First-principles data

G0W0 from r2SCAN run on InScTe3 (Cmc21, orthorhombic), start: r²SCAN finished: min. E_g^dir (G0W0, r2SCAN start) = 1.72 eV, difference between the direct and fundamental band gaps (G0W0 from r2SCAN) = 0.09 eV
G0W0 from r2SCAN run on AlGaS4Zn (I-4, tetragonal), start: r²SCAN finished: min. E_g^dir (G0W0, r2SCAN start) = 4.62 eV, difference between the direct and fundamental band gaps (G0W0 from r2SCAN) = 0.00 eV
G0W0 from r2SCAN run on La2O2(O2) (C2/m), start: r²SCAN finished: min. E_g^dir (G0W0, r2SCAN start) = 6.05 eV, difference between the direct and fundamental band gaps (G0W0 from r2SCAN) = 0.14 eV
G0W0 from r2SCAN run on O6Si2Zr (C2/c, monoclinic), start: r²SCAN finished: min. E_g^dir (G0W0, r2SCAN start) = 8.43 eV, difference between the direct and fundamental band gaps (G0W0 from r2SCAN) = 0.14 eV
G0W0 from r2SCAN run on β-Al2TiO5 (Cmcm) finished: min. E_g^dir (G0W0, r2SCAN start) = 5.97 eV, difference between the direct and fundamental band gaps (G0W0 from r2SCAN) = 0.23 eV
G0W0 from r2SCAN run on O10Sn3Ti2 (Cmm2, orthorhombic), start: r²SCAN finished: min. E_g^dir (G0W0, r2SCAN start) = 3.88 eV, difference between the direct and fundamental band gaps (G0W0 from r2SCAN) = 0.00 eV
G0W0 from r2SCAN run on Nd2TeS2 (P-3m1), start: r²SCAN (remark: 4f levels left out) finished: min. E_g^dir (G0W0, r2SCAN start) = 3.34 eV, difference between the direct and fundamental band gaps (G0W0 from r2SCAN) = 0.43 eV
G0W0 from r2SCAN run on hexagonal CdTe, start: r²SCAN finished: min. E_g^dir (G0W0, r2SCAN start) = 1.85 eV, difference between the direct and fundamental band gaps (G0W0 from r2SCAN) = 0.00 eV [measured: CdTe (P63mc): band gap 1.47 eV (film, UV-Vis absorption)]
G0W0 from r2SCAN run on F2Sr2Te (I4/mmm, tetragonal), start: r²SCAN finished: min. E_g^dir (G0W0, r2SCAN start) = 4.55 eV, difference between the direct and fundamental band gaps (G0W0 from r2SCAN) = 0.39 eV
G0W0 from r2SCAN run on Mg2O4Ti (P4322, tetragonal), start: r²SCAN finished: min. E_g^dir (G0W0, r2SCAN start) = 6.09 eV, difference between the direct and fundamental band gaps (G0W0 from r2SCAN) = 0.00 eV
G0W0 from r2SCAN run on GeP4Rb2Zn3 (C222, orthorhombic), start: r²SCAN finished: min. E_g^dir (G0W0, r2SCAN start) = 1.03 eV, difference between the direct and fundamental band gaps (G0W0 from r2SCAN) = 0.00 eV
G0W0 from r2SCAN run on B3Na (P4/mbm, tetragonal), start: r²SCAN finished: min. E_g^dir (G0W0, r2SCAN start) = 2.06 eV, difference between the direct and fundamental band gaps (G0W0 from r2SCAN) = 0.00 eV
G0W0 from r2SCAN run on C40 CrSi2, start: r²SCAN finished: min. E_g^dir (G0W0, r2SCAN start) = 0.77 eV, difference between the direct and fundamental band gaps (G0W0 from r2SCAN) = 0.23 eV [measured: smallest direct gap 0.67 eV (optical absorption)]
G0W0 from r2SCAN run on Bi2OS2 (P4/nmm), start: r²SCAN finished: min. E_g^dir (G0W0, r2SCAN start) = 1.36 eV, difference between the direct and fundamental band gaps (G0W0 from r2SCAN) = 0.00 eV [measured: optical gap 0.99 eV (from a Tauc plot that assumes a direct transition, at an unstated temperature, by diffuse reflectance, on a powder)]
G0W0 from r2SCAN run on HI2Sc (P63/mmc, hexagonal), start: r²SCAN finished: min. E_g^dir (G0W0, r2SCAN start) = 3.59 eV, difference between the direct and fundamental band gaps (G0W0 from r2SCAN) = 0.29 eV
G0W0 from r2SCAN run on tetragonal ZrOS (P4/nmm), start: r²SCAN finished: min. E_g^dir (G0W0, r2SCAN start) = 1.85 eV, difference between the direct and fundamental band gaps (G0W0 from r2SCAN) = 0.00 eV
G0W0 from r2SCAN run on β′-MoO3 (P21/c, monoclinic), start: r²SCAN finished: min. E_g^dir (G0W0, r2SCAN start) = 3.08 eV, difference between the direct and fundamental band gaps (G0W0 from r2SCAN) = 0.00 eV [measured: MoO3 (orthorhombic alpha-MoO3, Pnma): smallest direct gap 3.2 eV (nanostructure, diffuse reflectance spectroscopy)]
G0W0 from r2SCAN run on BiS6Sc3 (P21/m, monoclinic), start: r²SCAN finished: min. E_g^dir (G0W0, r2SCAN start) = 2.77 eV, difference between the direct and fundamental band gaps (G0W0 from r2SCAN) = 0.02 eV
G0W0 from r2SCAN run on F2O2Sr2 (C2/m, monoclinic), start: r²SCAN finished: min. E_g^dir (G0W0, r2SCAN start) = 6.96 eV, difference between the direct and fundamental band gaps (G0W0 from r2SCAN) = 0.37 eV
G0W0 from r2SCAN run on BaO6SnSrZr (F-43m, cubic), start: r²SCAN finished: min. E_g^dir (G0W0, r2SCAN start) = 6.63 eV, difference between the direct and fundamental band gaps (G0W0 from r2SCAN) = 0.00 eV
G0W0 from r2SCAN run on Ge3O12Sr3Y2 (Ia-3d, cubic), start: r²SCAN finished: min. E_g^dir (G0W0, r2SCAN start) = 5.93 eV, difference between the direct and fundamental band gaps (G0W0 from r2SCAN) = 0.00 eV
G0W0 from r2SCAN run on CdO4S (Cmcm, orthorhombic), start: r²SCAN finished: min. E_g^dir (G0W0, r2SCAN start) = 6.65 eV, difference between the direct and fundamental band gaps (G0W0 from r2SCAN) = 0.37 eV
G0W0 from r2SCAN run on NaInS2 (R-3m), start: r²SCAN finished: min. E_g^dir (G0W0, r2SCAN start) = 3.65 eV, difference between the direct and fundamental band gaps (G0W0 from r2SCAN) = 0.26 eV
G0W0 from r2SCAN run on antifluorite CMg2, start: r²SCAN finished: min. E_g^dir (G0W0, r2SCAN start) = 2.53 eV, difference between the direct and fundamental band gaps (G0W0 from r2SCAN) = 0.88 eV
G0W0 from r2SCAN run on orthorhombic O5TiY2, start: r²SCAN finished: min. E_g^dir (G0W0, r2SCAN start) = 5.96 eV, difference between the direct and fundamental band gaps (G0W0 from r2SCAN) = 0.18 eV
G0W0 from r2SCAN run on wurtzite BeO (P63mc), start: r²SCAN finished: min. E_g^dir (G0W0, r2SCAN start) = 11.18 eV, difference between the direct and fundamental band gaps (G0W0 from r2SCAN) = 0.00 eV [measured: band gap 10.2 eV (bromellite)]
G0W0 from r2SCAN run on orthorhombic As2Si, start: r²SCAN finished: min. E_g^dir (G0W0, r2SCAN start) = 1.82 eV, difference between the direct and fundamental band gaps (G0W0 from r2SCAN) = 0.12 eV
G0W0 from r2SCAN run on La3Sb5O12 (I-43m), start: r²SCAN finished: min. E_g^dir (G0W0, r2SCAN start) = 5.12 eV, difference between the direct and fundamental band gaps (G0W0 from r2SCAN) = 0.00 eV
G0W0 from r2SCAN run on Al5La3O12 (Ia-3d, cubic), start: r²SCAN finished: min. E_g^dir (G0W0, r2SCAN start) = 6.12 eV, difference between the direct and fundamental band gaps (G0W0 from r2SCAN) = 0.00 eV
G0W0 from r2SCAN run on IrSSb (Pca21, orthorhombic), start: r²SCAN finished: min. E_g^dir (G0W0, r2SCAN start) = 2.20 eV, difference between the direct and fundamental band gaps (G0W0 from r2SCAN) = 0.57 eV
G0W0 from r2SCAN run on As2CaMg2 (P-3m1, trigonal), start: r²SCAN finished: min. E_g^dir (G0W0, r2SCAN start) = 3.13 eV, difference between the direct and fundamental band gaps (G0W0 from r2SCAN) = 0.74 eV
G0W0 from r2SCAN run on Cd3MgO4 (P-43m, cubic), start: r²SCAN finished: min. E_g^dir (G0W0, r2SCAN start) = 1.96 eV, difference between the direct and fundamental band gaps (G0W0 from r2SCAN) = 0.00 eV